formula & symmetry & case & functional & result & measured \\
\hline
rhombohedral ordered Mg$_{0.5}$Hg$_{0.5}$O & R$\bar{3}$m, #166 & uniaxially strained by +2% along [1$\bar{1}$00], zero transverse strain & HSE06 hybrid DFT & computed minimum direct band gap 3.683 eV; energy difference ΔE with respect to the unstrained lattice 2.094 meV/atom; applied uniaxial stress (σ > 0 for tension) 2.790 GPa & - \\
monoclinic GaVO$_4$ & C2/m, #12 & cell parameters taken from AlVO$_4$ & GW (G₀W₀@HSE06) & computed minimum direct band gap 4.549 eV & - \\
trigonal Al$_6$P$_5$As & P3m1, #156 & pressurized to 1.5 GPa & HSE03 & computed minimum direct band gap 2.807 eV & - \\
BaO & P63/m & - & HISS+SOC & computed minimum direct band gap 3.131 eV & BaO (NaCl type, Fm-3m): smallest direct gap = 3.98 eV (single crystal, 2 K, direct gap at X point) \\
Ti4Pt4Sn3Si & Pmm2 & - & HSE06 hybrid DFT & computed minimum direct band gap 1.372 eV & - \\
tetragonal Rb$_2$SeCl$_4$IBr & I4mm, #107 & +1.2% (110) biaxial strain & r2SCAN+D3(BJ)-ATM & computed minimum direct band gap 2.297 eV & - \\
orthorhombic AgNCO & Cmcm, #63 & +1% (100) biaxial strain & r2SCAN+D3(BJ) & computed minimum direct band gap 2.502 eV & - \\
monoclinic PbS & P2$_1$/m, #11 & pressurized to 3 GPa & HSE06 hybrid DFT & computed minimum direct band gap 1.166 eV & PbS (rocksalt, Fm-3m) at ambient pressure: smallest direct gap = 0.41 eV (300 K, direct) \\
Mg2Al2Te4Se & P-3m1 & +1% uniaxial strain along [1-100] & r2SCAN+D3(BJ) & computed minimum direct band gap 1.456 eV & - \\
trigonal MoBr$_6$ & P$\bar{3}$1m, #162 & - & r2SCAN meta-GGA & computed minimum direct band gap 0.395 eV & - \\
Cd3As2O8 & P-1 & - & HSE06 hybrid DFT & computed minimum direct band gap 3.633 eV & - \\
2H-AgAlO$_2$ & - & +0.75% (11$\bar{2}$0) biaxial strain & M06-2X & computed minimum direct band gap 7.568 eV & - \\
Rb2CdF2Cl2 & I4/mmm & - & B3LYP+SOC & computed minimum direct band gap 5.532 eV & - \\
NaAgF6 & R-3 & +1% uniaxial strain along [1-100] & HSE06 hybrid DFT & computed minimum direct band gap 3.621 eV & - \\
tetragonal BeO & I4/m, #87 & - & r2SCAN0 & computed minimum direct band gap 9.407 eV & BeO (wurtzite, P63mc): band gap = 10.6 eV \\
monoclinic CuVO$_3$ & Cm, #8 & - & B3PW91 & computed minimum direct band gap 2.476 eV & - \\